Calculated properties

Experiment gives Ga2Se3 (Cc) a = 6.66 Å (diffraction structure determination, on the paper's own axes). rev-vdW-DF2 predicts that beta-gallium sesquiselenide (Cc) has a lattice parameter a of 6.722 Å, a unit cell dimension b of 11.747 Å, a c of 6.713 Å and a lattice parameter β of 108.84 degrees.

In the lab, HgIn2S4 (Fd-3m) shows a volume of 22.57 Å³/atom (diffraction). revPBE predicts that spinel mercury thioindate has a volume per atom of 24.7 Å^3/atom.

In the lab, Li2O (Fm-3m) shows a band gap of 8.0 eV. LC-ωPBE gives Li2O (Fm-3m) (on the r2SCAN structure) a computed bandgap energy of 11.95 eV.

When GeIn2Li2S6 (Cc) is measured, a = 12.165, b = 7.084, c = 12.131 Å (single crystal, 296 K, single-crystal diffraction, on the paper's own axes). rVV10 gives GeIn2Li2S6 (Cc) a lattice parameter a of 12.343 Å, a unit cell dimension b of 7.113 Å, a c of 12.327 Å and a lattice parameter β of 110.57 degrees.

BEEF-vdW predicts that BaI4O12Pd (P1) has a formation energy of -0.69 eV atom⁻¹.

Experimentally, NiTe2 (P-3m1) has a = 3.86, c = 5.3 Å (CdI2 type (C6)). optB88-vdW predicts that 1T-NiTe2 (P-3m1) has a lattice parameter a of 3.896 Å and a c of 5.336 Å.

MS2 gives In4P6S18 (P21/c) a formation energy of -0.42 eV atom⁻¹.

Experimentally, Tl2S (R3) has a volume of 28.91 Å³/atom (diffraction). r²SCAN+D3 predicts that Tl2S (dithallium sulfide) (R3) has a volume per atom of 29.3 Å^3/atom.

Experiment gives Y3Ga5O12 (Ia-3d) a band gap of 6.6 eV (garnet, 298 K). r²SCANh predicts that YGG garnet has a computed bandgap energy of 5.22 eV.

In experiments on CaMoO4 (I41/a), the shear modulus is 40 GPa (tetragonal, single crystal, 298 K, Hill average of single-crystal constants, adiabatic, ultrasonic pulse), the Young's modulus is 103 GPa, the Poisson's ratio is 0.29, the C11 is 144.7 GPa (tetragonal, single crystal, 298 K), the C12 is 66.4 GPa (tetragonal, single crystal, 298 K) and the C13 is 46.6 GPa (tetragonal, single crystal, 298 K). vdW-DF-cx gives scheelite-type calcium molybdenum oxide an isotropic modulus of rigidity of 38.1 GPa, an isotropic Young's modulus of 98.8 GPa, an isotropic transverse contraction ratio of 0.298, an elastic tensor component C11 of 146 GPa, an elastic tensor component C12 of 64.2 GPa and an elastic tensor component C13 of 47.5 GPa.

In the lab, CeFe4P12 (Im-3) shows a bulk modulus of 162 GPa (filled skutterudite, high-pressure X-ray diffraction). r²SCAN+D3 predicts that filled skutterudite CeFe4P12 has a bulk modulus B0 of 176 GPa.

In experiments on HgTe (F-43m), the band gap is 0 eV (a semimetal, at an unstated temperature). HSE gives HgTe (mercury(II) telluride) (F-43m) a computed bandgap energy of 0.00 eV.

r²SCAN+D3 gives ZnCo2O4 (Fd-3m) a volume per atom of 9.3 Å^3/atom.

Experiment gives UB2 (P6/mmm) a formation enthalpy of -161.6 kJ/mol (298 K). AM05 gives UB2 (P6/mmm) a formation energy of -0.61 eV atom⁻¹.

In experiments on YPtSb (F-43m), the band gap is 0.16 eV (high-temperature resistivity). HSE gives YPtSb (F-43m) a computed smallest valence-to-conduction band separation at the same k-point of 0.87 eV.

MACE-MPA-0 (a learned potential that was trained on PBE), at its own relaxed structure and not DFT's predicts that Ag2Gd (I4/mmm) has a formation energy of -0.29 eV atom⁻¹.